DFT results

Crystal, Symmetry, System, experiment, Theory, Remark, Result
SBr, Aea2, -, -, r2SCAN+D3(BJ), -, calculated lowest direct band-gap energy E_dir 2.367 eV
CoGe, Pm-3m, -, -, CHGNet 0.3.0 (machine-learned potential), -, arithmetic mean of the Voigt and Reuss shear moduli 24.97 GPa; aggregate Young's modulus Y (VRH) 72.38 GPa; C11 250.8 GPa; C12 230.2 GPa; C44 44.59 GPa; Poisson's ratio (Voigt–Reuss–Hill average) 0.449
RbAu3NI, P3m1, -, -, PET-OMAD-S (machine-learned potential), -, enthalpy of formation 0.13 eV per atom
face-centered cubic Ti, -, -, Ti (P63/mmc): volume = 17.66 Å³/atom (diffraction), r²SCAN, -, mean atomic volume 17.4 Å³ per atom
TiSn3S3Se5, P3m1, ε_biax = +0.5% in the (0001) plane, -, PBE+D3(BJ), -, strain-induced change in total energy 0.465 meV atom⁻¹; ⟨σ∥⟩ (tension positive) 0.662 GPa
LuSc3Ga2Al2O12, R3, -1.2% uniaxial strain along [0001], -, SevenNet-0 (machine-learned potential), -, strain-induced change in total energy 0.880 meV atom⁻¹; uniaxial stress (tension positive) -2.185 GPa
HfTiZr2S8, C2/m, -, -, GGA-PBE, -, mean atomic volume 22.8 Å³ per atom
GeSc2S4, I-4m2, -, -, GGA-PBE, -, hole effective mass (harmonic mean over directions) 0.199 m_e
ZrCo2, Fd-3m, on the lattice of ZrW2, -, GGA-PBEsol, -, density of electronic states g(E) within roughly 0.2 eV on either side of the Fermi level 1.765 states/eV per atom; degree of spin polarisation around EF -52.98 %; largest single-site spin moment (m_max) 1.400 μ_B
trigonal Cs3Sb2Br9, -, +1% axial strain in the [1-100] direction, unstrained Cs3Sb2Br9 (P-3m1): volume = 37.80 Å³/atom (diffraction), MACE-MPA-0+D3(BJ) (machine-learned potential), -, mean atomic volume 38.1 Å³ per atom
SnVOF5, C2/m, -, -, PBE+U, -, enthalpy of formation -2.78 eV per atom
MoAl2, P4/mmm, +1.5% biaxial strain in the (001) plane, -, GGA-PBE, -, lowest zone-centre optic mode frequency (negative when imaginary) 154.9 cm-1
WMoB4, R-3m, -, -, GGA-PBEsol, -, cell parameter a 2.999 Å; c 41.71 Å; mass density 9.907 g/cm³; average nearest-neighbor distance 1.930 Å; min. W–1NN distance 2.208 Å; maximum first-shell bond length around tungsten 2.372 Å
V2CN, P4/mmm, "-2.4% (110) biaxial strain, out-of-plane dimension fixed", -, r²SCAN, without LO-TO splitting, highest phonon wavenumber at q = 0 (without LO–TO splitting) 681 cm-1
PbMgS2, I4/mcm, -, -, r²SCAN, -, mean atomic volume 21.9 Å³ per atom
W3Mo5N8, P3m1, ε_biax = +3% in the (0001) plane, -, GGA-PBE, -, calculated energy gap 0.00 eV
InAlSe3, P63/mmc, lattice parameters set to InAlS3 values, -, HSE03, -, calculated energy gap 1.38 eV
Mg3SSe2, Imm2, -, -, SCAN, -, electron effective mass 0.23 m_e
SrAl2SnO6, I-42m, at 6 GPa, -, PBE+D3, -, hole effective mass (harmonic mean over directions) 1.198 m_e
In3GaTeSe3, P3m1, "-3.6% uniaxial strain along [1-100], other dimensions held", -, PBE+D3(BJ), -, strain-induced change in total energy 7.661 meV atom⁻¹; uniaxial stress (tension positive) -2.343 GPa
CdZnGe4O10, Amm2, "-2.4% (001) biaxial strain, out-of-plane dimension fixed", -, r²SCAN, doubtful, hole effective mass (harmonic mean over directions) 1.262 m_e
beta-GaN, -, at 4 gigapascals, "GaN (zincblende, F-43m) at ambient pressure: static permittivity = 9.3", GGA-PBEsol, -, low-frequency dielectric constant 10.2
Li2SrSnS4, I-42m, -, band gap = 3.1 eV (tetragonal), optB88-vdW, -, calculated lowest direct band-gap energy E_dir 2.358 eV
InSe, F-43m, -, -, optB88-vdW, -, density of electronic states g(E) within roughly 0.2 eV on either side of the Fermi level 0.593 states/eV per atom; Fermi-surface average of vF 4.788 10⁵ m/s
MoN, P63/mmc, "+2% (0001) biaxial strain, out-of-plane dimension fixed", -, DFT-LDA, -, density of electronic states g(E) within roughly 0.2 eV on either side of the Fermi level 0.397 states/eV per atom; strain-induced change in total energy 20.70 meV atom⁻¹; ⟨σ∥⟩ (tension positive) 16.39 GPa
GeSi3O8, Immm, ε_biax = -1.5% in the (001) plane, -, GGA-PBEsol, without LO-TO splitting, highest phonon wavenumber at q = 0 (without LO–TO splitting) 935 cm-1
anatase-type ZrO2, I41/amd, -, ZrO2 (phase not stated): bulk modulus = 212 GPa, r²SCAN, -, B0 186 GPa
V4InC3, P63/mmc, ε_biax = +4.5% in the (0001) plane, -, GGA-PBE, -, cell parameter a 3.094 Å; c 22.71 Å; mass density 6.255 g/cm³; average nearest-neighbor distance 2.179 Å; min. V–1NN distance 2.023 Å; maximum first-shell bond length around vanadium 2.166 Å
monoclinic Cr3Se4, C2/m, -, -, GGA-PBEsol, -, net magnetic moment μ 1.42 Bohr magnetons per atom
SnSi2Ge3, P3m1, -0.5% axial strain in the [1-100] direction, -, MACE-MPA-0 (machine-learned potential), -, mean atomic volume 24.1 Å³ per atom
WMoN2, P3m1, ε_biax = +1% in the (0001) plane, -, PET-MAD-S 1.6 (machine-learned potential), -, mean atomic volume 10.2 Å³ per atom
RbCl, Pm-3m, +1% biaxial strain in the (111) plane, unstrained RbCl (Fm-3m): volume = 35.63 Å³/atom (diffraction), GGA-PBE, -, mean atomic volume 32.3 Å³ per atom